Simulation summary

HSE06@PBE run on Zn2SSe (space group P-4m2), neutral Se-on-S antisite, under -0.8% of biaxial strain in the (001) plane, 32-atom cell finished: theoretical widest gap near the Fermi level = 2.740 eV, theoretical gap between filled and empty levels = 2.740 eV
HSE run on GaAl5N6 (space group Cm), neutral N vacancy (site 4 of 6), 24-atom cell finished: theoretical widest gap near the Fermi level = 2.519 eV, theoretical gap between filled and empty levels = 0.000 eV
HSE06@PBE run on beta-silicon nitride, C atom occupying a N lattice site (site 2 of 2), substituted fraction x = 1/16 finished: theoretical widest gap near the Fermi level = 3.142 eV, theoretical gap between filled and empty levels = 1.913 eV, net spin moment of the cell = 1 μB, largest spin moment on one atom = 0.226 μB [observed: undoped Si3N4 (amorphous): band gap = 5.0 eV (approximate value)]
PBE0 run on ScAlN2 (space group P-3m1) finished: theoretical widest gap near the Fermi level = 2.045 eV, theoretical gap between filled and empty levels = 2.045 eV
HSE run on ordered Hf0.25Ti0.75O2 (space group Cm) finished: theoretical widest gap near the Fermi level = 3.815 eV, theoretical gap between filled and empty levels = 3.815 eV
r²SCAN run on CuMnO2 (space group P-1) finished: theoretical widest gap near the Fermi level = 0.806 eV, theoretical gap between filled and empty levels = 0.806 eV
HSE06@PBE run on ordered CdS0.5Se0.5 (space group Cm) finished: theoretical widest gap near the Fermi level = 1.676 eV, theoretical gap between filled and empty levels = 1.676 eV
GGA-PBE run on ordered Sc0.25Ga0.5Al0.25N (space group P-42m), Ge atom occupying an Al lattice site, substituted fraction x = 1/4 finished: theoretical widest gap near the Fermi level = 2.175 eV, theoretical gap between filled and empty levels = 0.000 eV
r2SCAN+rVV10 run on Bi2GeO5 (space group Cmc21), neutral O monovacancy (1-fold site), 32-atom supercell finished: theoretical widest gap near the Fermi level = 2.774 eV, theoretical gap between filled and empty levels = 2.774 eV [observed: Bi2GeO5 (orthorhombic, Cmc21): optical gap = 3.35 eV (powder, nanostructure, from absorption edge near 370 nm, nanosheet microflowers, UV-vis diffuse reflectance)]
LAK run on ReSTe (space group F-43m), As atom occupying a S lattice site, 25% As doping finished: theoretical widest gap near the Fermi level = 0.310 eV, theoretical gap between filled and empty levels = 0.000 eV
r²SCAN run on ordered In0.5Ga0.5P0.75As0.25 (space group Cmm2) finished: theoretical widest gap near the Fermi level = 1.040 eV, theoretical gap between filled and empty levels = 1.040 eV
DFT-LDA run on Y2Sc2AlN5 (space group Cm), Pb substituting for Sc (site 1 of 2), 25% Pb (remark: doubtful: the moment doesn't fit the electron count, so bands are partly filled on this k-mesh) finished: theoretical widest gap near the Fermi level = 0.533 eV, theoretical gap between filled and empty levels = 0.000 eV
PW91 run on ordered Cd0.2Hg0.4Zn0.4Te (space group Imm2), neutral Te monovacancy (next to 4 Zn), 30-atom supercell finished: theoretical widest gap near the Fermi level = 0.654 eV, theoretical gap between filled and empty levels = 0.654 eV
rev-vdW-DF2 run on MnPS3 (manganese phosphorus trisulfide) (space group C2/m), neutral Mn monovacancy, 30-atom supercell finished: theoretical widest gap near the Fermi level = 0.371 eV, theoretical gap between filled and empty levels = 0.000 eV [observed: undoped MnPS3 (monoclinic, C2/m): optical gap = 3.0 eV]
HSE06+D3(BJ) run on InTe (indium monotelluride) (space group P-6m2), neutral Te monovacancy (site 1 of 2), 32-atom supercell finished: theoretical widest gap near the Fermi level = 0.362 eV, theoretical gap between filled and empty levels = 0.362 eV [observed: undoped InTe (tetragonal TlSe-type, I4/mcm): band gap = 0.4 eV (77 K, scanning tunnelling spectroscopy)]
RPBE run on HfC (hafnium monocarbide) (space group P63mc), N atom occupying a C lattice site (site 2 of 2), substituted fraction x = 1/16 finished: theoretical widest gap near the Fermi level = 0.808 eV, theoretical gap between filled and empty levels = 0.000 eV
HSE06@PBE run on ordered W0.25Mo0.75Te2 (space group Pmm2), neutral Te monovacancy (site 3 of 4), 24-atom supercell finished: theoretical widest gap near the Fermi level = 0.595 eV, theoretical gap between filled and empty levels = 0.595 eV
r²SCAN run on ordered Sn0.25Si1.25Ge0.5C (space group R3) finished: theoretical widest gap near the Fermi level = 0.820 eV, theoretical gap between filled and empty levels = 0.820 eV
HSE03 run on Ba2LaTaO6 (space group R-3), neutral Ta self-interstitial, 30-atom supercell finished: theoretical widest gap near the Fermi level = 2.523 eV, theoretical gap between filled and empty levels = 0.829 eV, net spin moment of the cell = 1 μB, largest spin moment on one atom = 0.178 μB
HSE03 run on ordered Si0.5Ge0.5 (space group Pnma) finished: theoretical widest gap near the Fermi level = 0.713 eV, theoretical gap between filled and empty levels = 0.713 eV [observed: Si0.5Ge0.5 (alloy, amorphous): optical gap = 1.43 eV (film, hydrogenated a-Si,Ge:H, about 50 at.% Ge, magnetron sputtered, Tauc plot)]
HSE06@PBE run on InAlAsP (space group P3m1) finished: theoretical widest gap near the Fermi level = 2.043 eV, theoretical gap between filled and empty levels = 2.043 eV
LAK run on ordered Mg0.5Cd0.5Te (space group P3m1), neutral Cd monovacancy, 36-atom supercell finished: theoretical widest gap near the Fermi level = 2.089 eV, theoretical gap between filled and empty levels = 0.000 eV
HSE06@PBE run on MgZn2O3 (space group Pmm2), neutral O monovacancy (site 4 of 4), 24-atom supercell finished: theoretical widest gap near the Fermi level = 2.011 eV, theoretical gap between filled and empty levels = 2.011 eV [observed: MgZn2O3 (alloy, P63mc): band gap = 3.99 eV (film, optical transmission)]
B3LYP run on ordered Ge1.5Si1.5N4 (space group Pm) finished: theoretical widest gap near the Fermi level = 5.195 eV, theoretical gap between filled and empty levels = 5.195 eV
PBE0@PBE run on WSSe (space group P-3m1), neutral Se vacancy, 24-atom cell finished: theoretical widest gap near the Fermi level = 1.479 eV, theoretical gap between filled and empty levels = 1.479 eV [observed: WSSe (P3m1): optical gap = 1.84 eV (film, 1 layer, photoluminescence band centre)]
GGA-PBEsol run on Sc4In3N7 (space group C2/m), neutral In monovacancy (site 2 of 2), 42-atom supercell (remark: doubtful: the moment doesn't fit the electron count, so bands are partly filled on this k-mesh) finished: theoretical widest gap near the Fermi level = 0.374 eV, theoretical gap between filled and empty levels = 0.000 eV
HSE run on ordered WS0.5Se1.5 (space group P3m1), neutral Se monovacancy (site 3 of 3), 24-atom supercell finished: theoretical widest gap near the Fermi level = 1.089 eV, theoretical gap between filled and empty levels = 1.089 eV
GGA-PBEsol run on CaAg2GeO4 (space group I-42m) finished: theoretical widest gap near the Fermi level = 0.343 eV, theoretical gap between filled and empty levels = 0.343 eV
GGA-PBE run on ordered Sn0.2Si0.8C (space group R3m), Ga atom occupying a Si lattice site (site 2 of 4), substituted fraction x = 1/12 finished: theoretical widest gap near the Fermi level = 1.325 eV, theoretical gap between filled and empty levels = 0.000 eV
PBE+U run on GaAs (gallium(III) arsenide) (space group P3m1), Si atom occupying a Ga lattice site, substituted fraction x = 1/18 finished: theoretical widest gap near the Fermi level = 0.322 eV, theoretical gap between filled and empty levels = 0.000 eV [observed: undoped GaAs (sphalerite, F-43m): band gap = 1.43 eV (at Γ)]
GGA-PBE run on Sr2ZnN2 (space group I4/mmm), Ag atom occupying a Zn lattice site, substituted fraction x = 1/5 finished: theoretical widest gap near the Fermi level = 0.798 eV, theoretical gap between filled and empty levels = 0.000 eV
HSE run on Sc2InN3 (space group C2/m) finished: theoretical widest gap near the Fermi level = 2.083 eV, theoretical gap between filled and empty levels = 2.083 eV